Computed values

B2 AuLu in Pm-3m, No. 221 was studied in DFT-PBEsol, where its cell volume per atom equals 21 Å3/atom. Measurements on it find a volume of 21.35 Å³/atom (diffraction).
NaLi2CuTiSe4 in P-42m, No. 111 ((001) in-plane biaxial strain of -1%) was studied in PET-MAD-S 1.6 (machine-learned potential), where its energy relative to the unstrained structure equals 0.825 meV per atom and its mean biaxial stress (tension positive) equals -0.541 GPa.